Within DFT (r2SCAN), monoclinic Sr₂PdIn₃ (space group Cm, #8) is found to have a ΔEf of -0.65 eV atom⁻¹.
tetragonal Pb₄SnS₅ (space group I4/mmm, #139) was studied in r2SCANh, where its ΔEf equals -0.60 eV atom⁻¹.
Ho4GeSi3 (space group Pmm2) was studied in DFT (r2SCAN), where its ΔEf equals -0.91 eV atom⁻¹.
Experiment gives Pb2MoO5 (C2/m) a formation enthalpy of -1274 kJ/mol (298.15 K, solution calorimetry). Within r2SCAN+rVV10, lanarkite-type Pb₂MoO₅ is found to have a ΔEf of -1.81 eV atom⁻¹.
trigonal NaGeSbTe₃ (space group P3m1, #156) was studied in DFT (r2SCAN), where its ΔEf equals -0.36 eV atom⁻¹.
monoclinic Ge(SeO₃)₂ (space group P2₁/c, #14) was studied in DFT (r2SCAN), where its ΔEf equals -1.12 eV atom⁻¹.
Within r2SCAN+rVV10, orthorhombic Ag₃CuCl₄ (space group Pmn2₁, #31) is found to have a ΔEf of -0.60 eV atom⁻¹.
Within DFT (r2SCAN), ZrFe3Ge2 (space group P63/mmc) is found to have a ΔEf of -0.31 eV atom⁻¹.
MgSn(BO3)2 (space group R-3) was studied in HSE06+D3, where its ΔEf equals -2.45 eV atom⁻¹.
Within DFT (r2SCAN), tetragonal YCu₄Al₂ (space group I4/mmm, #139) is found to have a ΔEf of -0.37 eV atom⁻¹.
triclinic BiNbO₄ (space group P-1, #2) was studied in DFT (r2SCAN), where its ΔEf equals -2.30 eV atom⁻¹.
Within hybrid DFT (HSE06), InAlAs2 (space group R3m) is found to have a ΔEf of -0.46 eV atom⁻¹.